Computed values

strontium gallium telluride SrGa2Te4 (space group #66) by a search for surface states (r2SCAN+rVV10) => calculated extent of unoccupied surface states into the band gap 0.00 eV, calculated extent of occupied surface states into the band gap 0.00 eV, calculated total extent of surface states into the band gap 0.00 eV
yttrium molybdenum nitride YMoN2 (space group #12) by r2SCAN meta-GGA => magnetic moment 0.0 μB per atom
ZrSnO4 (space group Cmmm) by r2SCAN+rVV10 => formation energy -2.8 eV per atom
ZnBa2Si2O7(110) surface (space group #15) by r2SCAN meta-GGA => E_surf 0.8 J m⁻²
CoNi3Si4 (space group Pm) by r2SCAN meta-GGA => mean formation energy of a set of vacancies 1.75 eV
PtGeSe (space group #29) by HSE06 hybrid DFT => calculated band gap 0.9 eV
GdFeNi4 (space group Cmmm), (201) surface by r2SCAN meta-GGA => E_surf 2.0 J m⁻²
Ca3Ga3Ge2TaO14 (space group P321), (01-11) surface by r2SCAN meta-GGA (remark: may be polar) => E_surf 1.2 J m⁻²
YSiTe3 (space group #162) by HSE06 hybrid DFT => calculated minimum vertical gap between the valence and conduction bands 1.72 eV, calculated SOC-corrected band gap 1.22 eV
zirconium lead carbide Zr3PbC (space group #221), (100) face by r2SCAN+rVV10 => E_surf 1.5 J m⁻²
Ge3Te4 (space group #166) by r2SCAN+D4 => interlayer slip barrier per unit area 1.39 meV/Å²
SbSiTe3 (space group #148) by HSE06 hybrid DFT => calculated band gap 1.1 eV; vs experiment: band gap = 0.6 eV (powder, optical absorption edge)
Mg-Co-Ni compound MgCoNi (space group #63) by r2SCAN meta-GGA => shear modulus μ 58 GPa, E 149 GPa
calcium zirconium nitride CaZrN2 (space group #166) by r2SCAN+rVV10 => shear modulus μ 136 GPa, E 326 GPa
copper indium tin selenide CuInSnSe4 (space group #82), interstitial Cu by the study of a defect (r2SCAN, against HSE06's band edges) => E_f(defect) at EF = (EV + EC)/2 for the most favorable chemical potentials 0.03 eV, interstitial formation energy at mid-gap (elemental reference) -0.22 eV
double perovskite CoSr2TeO6 by r2SCAN meta-GGA => highest magnetic moment on any atom 2.54 μB, magnetic polarization J 0.00 T, energy of the lowest non-ferromagnetic order relative to the ferromagnetic state -26 meV per magnetic atom; vs experiment: ordered moment = 2.25 μB (for Co, 4 K, neutron powder diffraction)
Ag2SiTe2Se (space group #36) by the study of doping limits (r2SCAN, against HSE06's band edges) => n-type pinning energy below the CBM 0.58 eV, p-type doping limit relative to the valence band maximum -0.10 eV
hafnium telluride Hf7Te (space group #225) by r2SCAN meta-GGA => calculated density 13.10 g/cm^3, ΔE vs. competing phases 135 meV per atom, cohesive energy (E_coh) 5.93 eV per atom, density of states at the Fermi energy 1.16 per eV per atom
Er-Zr-Ir compound ErZr3Ir2 (space group #26) by r2SCAN meta-GGA => calculated density 10.81 g/cm^3, ΔE vs. competing phases 13 meV per atom, density of states at the Fermi energy 0.82 per eV per atom
TaCo6Al5 (space group Cmmm) by r2SCAN meta-GGA => formation energy -0.5 eV per atom
schiavinatoite (NbBO4) by HSE06 hybrid DFT => calculated band gap 4.3 eV
Y-Rh-In compound YRhIn (space group #189) by r2SCAN meta-GGA => calculated band gap 0.0 eV
LiNiCoO4 (space group Imma) by r2SCAN meta-GGA => magnetic moment 0.0 μB per atom
Mn-Fe-Co compound Mn14FeCo (space group #123) by r2SCAN meta-GGA => compression modulus 72 GPa